Simulation summary

## tetragonal NbO6SnSr2 [P4/mmm, No. 123], at 12 gigapascals
DFT (PBEsol) results
lattice parameter a: 5.615 Å
lattice constant c: 3.956 Å
mass per unit volume: 6.428 g/cm³
mean nearest-neighbor separation: 2.144 Å
mean distance between the tin site and the 6 closest atoms: 1.986 Å

## GaS, nanosheet
PET-OMat-S (machine-learned potential) results
mean 2D Young's modulus: 75.07 N/m

## hexagonal MoNi6Si6 [P6/mmm, No. 191], under biaxial strain of -1.2% in the (0001) plane
DFT-LDA results
calculated band-gap energy: 0.00 eV

## monoclinic ordered W0.5Mo0.5O3 [Pc, No. 7]
HSE06@PBE results
calculated band-gap energy: 3.40 eV

## B1 BrNa
PBE0@PBE results
calculated band-gap energy: 6.11 eV
measured: band gap = 7.4 eV

## trigonal ordered NbS0.75Se1.25 [P3m1, No. 156], under biaxial strain of +3% in the (0001) plane
GFN1-xTB (tight binding) results
remark: doubtful: the average over energy may be far from the value at the Fermi level itself, and can even change the other way
DOS near EF (about ±0.4 eV): 1.067 states/eV per atom

## cubic F6O4PbZr3 [Fm-3m, No. 225], at 4 gigapascals
PET-OMAD-S (machine-learned potential) results
remark: without LO-TO splitting
top zone-centre optical mode: 657 cm^-1

## AlTaO4 [Pc]
r²SCAN+rVV10 results
calculated band-gap energy: 3.79 eV

## W6Cr7 [R-3m], -0.75% biaxial strain in the (0001) plane
DFT (PBE) results
calculated band-gap energy: 0.00 eV

## hexagonal Ge2Sb2Te5 [P-3m1, No. 164]
optB88-vdW results
remark: doubtful: it includes the strain energy of another functional's geometry
heat of formation: -0.12 eV per atom
measured: formation enthalpy = -96.16 kJ/mol (layered tetradymite-like, 298 K, silver-saturated, extrapolated from 455-505 K, EMF of galvanic cells)

## InS [C2/m]
r²SCAN+rVV10 results
hole conductivity effective mass (directional harmonic mean): 0.380 m₀

## cubic LaO6RbSrTe [F-43m, No. 216]
DFT (PBE) results
calculated band-gap energy: 3.08 eV

## tetragonal ordered Ta0.5Nb0.5Ir [P4/mmm, No. 123]
DFT (r2SCAN) results
V/N: 15.9 Å³/atom

## rhombohedral InO6ScY2 [R3, No. 146]
DFT (PBEsol) results
V/N: 13.1 Å³/atom

## alpha-Sn [Fd-3m, No. 227]
MACE-MPA-0 (machine-learned potential) results
arithmetic mean of the Voigt and Reuss shear moduli: 10.71 GPa
E_VRH: 29.25 GPa
c11: 48.07 GPa
c12: 30.21 GPa
c44: 12.10 GPa
ν (Hill average): 0.365
measured: C11 = 69 GPa (inelastic neutron scattering), C12 = 29 GPa (diamond), C44 = 36.2 GPa (semiconducting form); Sn (I41/amd): Young's modulus = 55 GPa (polycrystal, rolled); Sn (tetragonal, I41/amd): Poisson's ratio = 0.33 (298 K); Sn (β (tetragonal), I41/amd): shear modulus = 20.6 GPa

## trigonal MoO9W2 [P-3m1, No. 164], under uniaxial strain of +1.6% in the [0001] direction
DFT-LDA results
calculated band-gap energy: 0.27 eV